Computed values

[r2SCAN+rVV10] CoNi3Se2S2 (P-42m, no. 111), 2/2 SL: density of states within about 0.4 eV of the Fermi energy = 0.679 states/eV per atom, spin polarisation of the electronic states near the Fermi level = 27.70 %, largest local magnetic moment (spin contribution) = 1.609 μ_B, M_orb for the most magnetic atomic species = 0.044 μ_B
[r²SCAN] Mg2TaPd3 (P4/mmm): calculated E_gap = 0.00 eV
[GGA-PBEsol] iron copper bismuth telluride Fe3CuBi4Te4 (Pm, no. 6) (remark: not the ground state): density of states within about 0.4 eV of the Fermi energy = 0.899 states/eV per atom, spin polarisation of the electronic states near the Fermi level = -59.97 %, largest local magnetic moment (spin contribution) = 2.503 μ_B
[HSE] La2Au2AlInGa4 (Pmm2, no. 25), 1/1 SL: volume per atom = 21.4 Å^3/atom
[AM05] Zr4MnFeZn2 (P4/mmm), 1 + 1 superlattice: volume per atom = 16.7 Å^3/atom
[GGA-PBEsol] Ti-Nb-Ni-Cu compound TiNbNi2Cu2 (P-3m1, no. 164): volume per atom = 12.7 Å^3/atom
[HSE] CaIrPtSiGe (P2_1/m, no. 11), 2/2 SL: volume per atom = 17.6 Å^3/atom
[DFT-LDA] Ba2LiCuAs2 (Amm2), 2 + 2 superlattice (remark: doubtful: the gap is so narrow that the bands may be inverted): electron effective mass = 0.19 mₑ
[MS1] Fe2Pt2NiAuCu2 (P-4m2, no. 115), 2/2 SL: formation enthalpy = -0.19 eV atom⁻¹
[GGA-PBEsol] Ir-Sn compound Ir3Sn (Pm-3m, no. 221): formation enthalpy = 0.05 eV atom⁻¹
[HSE] ZrTiGe2O8 (P2/c, no. 13), 2/2 SL: calculated E_gap = 4.58 eV
[r²SCAN] Ti-Pd-Al compound TiPd2Al (P6_3/mmc, no. 194): D_calc = 7.553 g/cm³, average nearest-neighbor distance = 2.593 Å, lattice parameter along the a axis = 4.207 Å, c-axis length = 8.252 Å, mean Ti–neighbor distance (8 nearest neighbors) = 2.778 Å
[SevenNet-0 (machine-learned potential)] Ti-Zn-Cd-Mg compound Ti2ZnCdMg4 (P4/mmm, no. 123), 2/2 SL: formation enthalpy = 0.07 eV atom⁻¹
[DFT-LDA] Hg2Ge2SeS (P2_1/m, no. 11), 2/2 SL: calculated E_gap = 0.00 eV
[r²SCAN] CsRbKCu3AsP (R3m, no. 160), 1/1 SL: formation enthalpy = -0.35 eV atom⁻¹
[GGA-PBEsol] CdInBiSe (R3m): density of states within about 0.4 eV of the Fermi energy = 0.090 states/eV per atom
[HSE] palladium platinum silicide PdPtSi (P4/nmm, no. 129): calculated E_gap = 0.00 eV
[r²SCAN] CrRu2ZnGa (P4/mmm), 1 + 1 superlattice: density of states within about 0.4 eV of the Fermi energy = 0.546 states/eV per atom, spin polarisation of the electronic states near the Fermi level = 48.97 %, largest local magnetic moment (spin contribution) = 2.228 μ_B
[GGA-PBEsol] CaPd2SiP (I4mm, no. 107): formation enthalpy = -0.91 eV atom⁻¹
[HSE12s] lithium cobalt iridium silicide LiCoIrSi (F-43m, no. 216), 1/1 SL: density of states within about 0.4 eV of the Fermi energy = 0.211 states/eV per atom, GH = 140.5 GPa, Hill-averaged Young's modulus = 348.4 GPa, largest normal-mode wavenumber at the simulation cell's Brillouin-zone center = 551.6 cm⁻¹, VRH Poisson's ratio = 0.240, polycrystalline longitudinal sound velocity = 6.134 km s⁻¹
[PBEsol+D3(BJ)] gallium selenide GaSe, atomically thin sheet, 180°-twisted bilayer, Se-on-Se stacking: conduction band minimum below the vacuum level = 3.85 eV
[r²SCAN] Fe-Pt-Ni compound Fe2Pt3Ni (P4/mmm, no. 123): volume per atom = 13.6 Å^3/atom
[r²SCAN] InGaAl2Sb2As2 (P2, no. 3), 1/1 SL: volume per atom = 22.1 Å^3/atom
[MACE-MPA-0 (machine-learned potential)] Rh-Fe-Ir compound Rh6FeIr (P-6m2, no. 187), 1/1 SL: GH = 122.6 GPa, Hill-averaged Young's modulus = 318.1 GPa, largest normal-mode wavenumber at the simulation cell's Brillouin-zone center = 221.1 cm⁻¹, VRH Poisson's ratio = 0.297, polycrystalline longitudinal sound velocity = 5.750 km s⁻¹, S-wave velocity of the polycrystalline material = 3.090 km s⁻¹
[HSEsol] Hf2Fe2Ir2AlGa (P-4m2), 1 + 1 superlattice: calculated E_gap = 1.23 eV
[HSE] rubidium zirconium bromide Rb2ZrBr6 (Fm-3m, no. 225) (remark: doubtful): electron effective mass = 1.64 mₑ
[AM05] strontium platinum germanide SrPt2Ge (R-3m, no. 166): density of states within about 0.4 eV of the Fermi energy = 0.436 states/eV per atom
[optB88-vdW] tantalum molybdenum carbide TaMoC2 (P-6m2, no. 187), 4/4 SL: density of states within about 0.4 eV of the Fermi energy = 0.500 states/eV per atom
[GGA-PBEsol] niobium cobalt iridium silicide Nb2CoIrSi2 (P-4m2, no. 115), 1/1 SL: formation enthalpy = -0.70 eV atom⁻¹
[HSE] barium strontium indium phosphide BaSr3In4P4 (I4mm, no. 107): calculated E_gap = 0.00 eV
[MGGAC] rutile SnO2 (P42/mnm): calculated E_gap = 2.36 eV [experiment: band gap 3.6 eV (rutile, direct, low temperature)]
[r²SCAN] Sc-Au compound ScAu (Pmma, no. 51): volume per atom = 19.4 Å^3/atom [experiment: ScAu (Pm-3m): volume 19.14 Å³/atom (diffraction)]